crystal  space group  system  theory  remark  result  experiment
orthorhombic Li3NbO4  Pmn21  -  DFT-PBEsol  -  mean atomic volume 11 A^3/atom  Li3NbO4 (C2/m): volume = 9.48 Å³/atom (300 K, diffraction)
La2ZnO4  C2/m  S substituting for O (site 4 of 4), 2.5% S  DFT-PBEsol  -  theoretical largest E_g near the Fermi energy 2.973 eV; theoretical energy separation between the highest filled and lowest empty states 2.973 eV  -
Sr2CeIrO6  P21/c  (010) surface, 8.8 Å film  DFT-PBEsol  -  electron work function 4.1 eV  -
trigonal AsFrO6Te  P312  F_O, on 1 of 18 sublattice sites  hybrid DFT (HSE06)  -  theoretical largest E_g near the Fermi energy 1.843 eV; theoretical energy separation between the highest filled and lowest empty states 1.527 eV; total spin magnetic moment of the cell 1 μ_B; max. atomic spin moment m_s 0.195 μ_B  -
tetragonal Ga2LaSc2  I4/mmm  Zr_Sc, on 1 of 10 sublattice sites  PET-OMat-S (machine-learned potential)  -  substitution energy E_sub 0.3 eV  -
monoclinic PtS6SeTe  Cm  -  DFT-PBEsol  -  theoretical energy gap 0.6 eV  -
orthorhombic HgS3Se2Zn4(100)  Imm2  5.9 Å thin film  HISS  -  ionization potential (IP) 6.6 eV  -
cubic AlMn  Pm-3m  Ge_Al, on 1 of 16 sublattice sites  DFT (r2SCAN)  -  cell length a 3.031 Å; average bond length at the dopant site (8 nearest neighbors) 2.606 Å; ΔV/V (per-atom volumes) 0.057 %  -
AlNiP  -  thin film exposing the (110) face, slab thickness of about 12 Å, indexed in the ordered cell, Al atoms nearest the surface replaced with In  DFT-PBEsol  -  electron work function 4.3 eV  -
Ru3Pt5  P4/mmm  -  rev-vdW-DF2  -  mean density of states in a window of roughly ±0.4 eV centred on E_F 1.295 states/eV per atom  -
BaMgO2  P4/nmm  (100) surface, 9.8 Å film  DFT-PBEsol  -  E_surf 0.9 J/m²  -
monoclinic FeTaTe3  P21/m  2D slab, number of layers: 1  HSE06+D3(BJ)  doubtful  electron work function 4.8 eV  -
tetragonal Ni9Si2Ta  P4/mmm  Si_Ni× (site 3 of 4), 48-atom simulation cell, with respect to the elemental phases  SevenNet-0 (machine-learned potential)  -  E_form -0.5 eV  -
rhombohedral CInSc2  R-3m  Sn_In, on 1 of 7 sublattice sites  DFT (r2SCAN)  -  cell length a 3.355 Å; c 22.86 Å; average bond length at the dopant site (12 nearest neighbors) 3.295 Å; ΔV/V (per-atom volumes) -0.180 %  -
monoclinic RhS4Ti2  C2/m  -  DFT (r2SCAN)  -  ΔH_f -1.3 eV/atom  -
NbO  Pm-3m  -  PBEsol+DMFT  -  largest paramagnetic-state d-shell local moment at long times 0.088 μ_B; max. d-shell μ_inst 1.579 μ_B  -